DFT results

Calculations on InGa$_{2}$N$_{3}$ (indium gallium nitride) in P3m1 with DFT-LDA yield an elastic constant C33 of 361.5 GPa and an elastic constant C44 of 66.89 GPa.
Calculations on Zn$_{3}$SSe$_{2}$ in I-4m2 with GGA-PBE yield an elastic constant C33 of 84.44 GPa, an elastic constant C44 of 38.75 GPa, a Poisson's ratio (Hill average) of 0.295, a longitudinal speed of sound in a polycrystal of 4.574 km/s, a transverse speed of sound in a polycrystal of 2.464 km/s and an elastic Debye temperature of 289.8 K.
Calculations on InAl$_{2}$N$_{3}$ (indium aluminum nitride) in P3m1 with GGA-PBE yield an elastic constant C33 of 365.7 GPa, an elastic constant C44 of 69.07 GPa, a Poisson's ratio (Hill average) of 0.277, a Vickers hardness (empirical estimate) of 12.86 GPa, a longitudinal speed of sound in a polycrystal of 7.647 km/s and a transverse speed of sound in a polycrystal of 4.246 km/s.
Calculations on Sc2AlN3 in P-3m1 with r²SCAN yield an elastic constant C33 of 505.1 GPa, an elastic constant C44 of 149.6 GPa, a Poisson's ratio (Hill average) of 0.217, a longitudinal speed of sound in a polycrystal of 10.19 km/s, a transverse speed of sound in a polycrystal of 6.127 km/s and an elastic Debye temperature of 924.5 K.
With PBE+D3(BJ), we obtain for wurtzite zinc(II) oxide an elastic constant C33 of 222.1 GPa, an elastic constant C44 of 33.47 GPa, a Poisson's ratio (Hill average) of 0.366, a longitudinal speed of sound in a polycrystal of 5.800 km/s, a transverse speed of sound in a polycrystal of 2.668 km/s and an elastic Debye temperature of 388.7 K. When ZnO (P63mc) is measured, the C33 is 210.9 GPa (single crystal, 300 K), the C44 is 44.1 GPa (zincite, single crystal, 298 K), the Poisson's ratio is 0.34, the longitudinal speed of sound is 6400 m/s (hexagonal, point group 6mm, single crystal, extensional mode), the transverse speed of sound is 2.803 km/s (zincite, polycrystal, 298 K, 99% dense, ultrasonic interferometry) and the Debye temperature is 416 K (wurtzite, extrapolated to 0 K).
Calculations on WSnS$_{2}$Se$_{2}$ in P3m1 with rVV10 yield an elastic constant C33 of 43.76 GPa, an elastic constant C44 of 11.03 GPa and a Poisson's ratio (Hill average) of 0.265.
With GGA-PBEsol, we obtain for Ba$_{2}$ScTaO$_{6}$ (barium scandium tantalum oxide) in P4/mmm an elastic constant C33 of 273.1 GPa, an elastic constant C44 of 88.99 GPa, a Poisson's ratio (Hill average) of 0.240, a longitudinal speed of sound in a polycrystal of 6.399 km/s, a transverse speed of sound in a polycrystal of 3.744 km/s and an elastic Debye temperature of 515.2 K.
Calculations on Fe2P-type barium chloride with DFT-LDA yield an elastic constant C33 of 62.40 GPa, an elastic constant C44 of 20.09 GPa, a Poisson's ratio (Hill average) of 0.325, a longitudinal speed of sound in a polycrystal of 4.022 km/s, a transverse speed of sound in a polycrystal of 2.049 km/s and an elastic Debye temperature of 227.9 K.
Calculations on SnCO4 in I-4 with GGA-PBE yield an elastic constant C33 of 43.10 GPa, an elastic constant C44 of 21.09 GPa, a Poisson's ratio (Hill average) of 0.309, a longitudinal speed of sound in a polycrystal of 3.888 km/s, a transverse speed of sound in a polycrystal of 2.042 km/s and an elastic Debye temperature of 288.2 K.
Calculations on hexagonal chromium disilicide with GGA-PBE yield an elastic constant C33 of 410.6 GPa, an elastic constant C44 of 152.2 GPa, a Poisson's ratio (Hill average) of 0.184, a longitudinal speed of sound in a polycrystal of 8.971 km/s, a transverse speed of sound in a polycrystal of 5.580 km/s and an elastic Debye temperature of 802.6 K. In the lab, CrSi2 (P6422) shows a C33 of 385.2 GPa (single crystal), a C44 of 149.1 GPa (single crystal), a Poisson's ratio of 0.18 and a Debye temperature of 793 K (single crystal, from elastic constants, from the single-crystal elastic constants of Nakamura).
With GGA-PBEsol, we obtain for YSbO$_{4}$ in I4$_{1}$/amd an elastic constant C33 of 283.8 GPa, an elastic constant C44 of 51.61 GPa, a Poisson's ratio (Hill average) of 0.345, a longitudinal speed of sound in a polycrystal of 6.055 km/s, a transverse speed of sound in a polycrystal of 2.944 km/s and an elastic Debye temperature of 403.1 K.
Calculations on chalcopyrite AGSe with PBE+D3 yield an elastic constant C33 of 64.97 GPa, an elastic constant C44 of 20.42 GPa, a Poisson's ratio (Hill average) of 0.370, a longitudinal speed of sound in a polycrystal of 3.757 km/s, a transverse speed of sound in a polycrystal of 1.709 km/s and an elastic Debye temperature of 196.3 K. Experiment gives it a C33 of 70.7 GPa (inelastic neutron scattering), a C44 of 21.2 GPa (inelastic neutron scattering) and a Debye temperature of 156 K (chalcopyrite).
Calculations on MgSiN$_{2}$ (magnesium silicon nitride) in P3m1 with GGA-PBEsol yield an elastic constant C33 of 324.0 GPa, an elastic constant C44 of 58.00 GPa, a Poisson's ratio (Hill average) of 0.279, a longitudinal speed of sound in a polycrystal of 9.351 km/s, a transverse speed of sound in a polycrystal of 5.181 km/s and an elastic Debye temperature of 775.7 K. As measured, MgSiN2 (Pna21) has a Poisson's ratio of 0.246 (powder), a longitudinal speed of sound of 10.33 km/s (polycrystal), a transverse speed of sound of 5.99 km/s (polycrystal) and a Debye temperature of 900 K (polycrystal, from elastic constants).
With r2SCAN+D3(BJ)-ATM, we obtain for cassiterite (stannic oxide) an elastic constant C33 of 442.4 GPa, an elastic constant C44 of 100.4 GPa, a Poisson's ratio (Hill average) of 0.298, a longitudinal speed of sound in a polycrystal of 7.027 km/s, a transverse speed of sound in a polycrystal of 3.770 km/s and an elastic Debye temperature of 547.1 K. When it is measured, the C33 is 449.6 GPa (cassiterite (rutile structure), 298 K), the C44 is 103.1 GPa (cassiterite (rutile structure), 298 K), the Poisson's ratio is 0.29 (298 K), the longitudinal speed of sound is 7.05 km/s, the transverse speed of sound is 3.809 km/s (single crystal, Voigt-Reuss-Hill average of ultrasonic elastic constants) and the Debye temperature is 570 K.
Calculations on Cd$_{2}$SeTe in P3m1 with PBE+D3(BJ) yield an elastic constant C33 of 74.11 GPa, an elastic constant C44 of 9.37 GPa, a Poisson's ratio (Hill average) of 0.397, a longitudinal speed of sound in a polycrystal of 3.255 km/s, a transverse speed of sound in a polycrystal of 1.345 km/s and an elastic Debye temperature of 143.9 K.
With DFT-LDA, we obtain for BaFCl in P4/nmm an elastic constant C33 of 77.00 GPa, an elastic constant C44 of 21.64 GPa, a Poisson's ratio (Hill average) of 0.324, a longitudinal speed of sound in a polycrystal of 4.204 km/s, a transverse speed of sound in a polycrystal of 2.147 km/s and an elastic Debye temperature of 255.8 K. As measured, it has a C33 of 65.6 GPa (sound velocities) and a C44 of 20.4 GPa (sound velocities).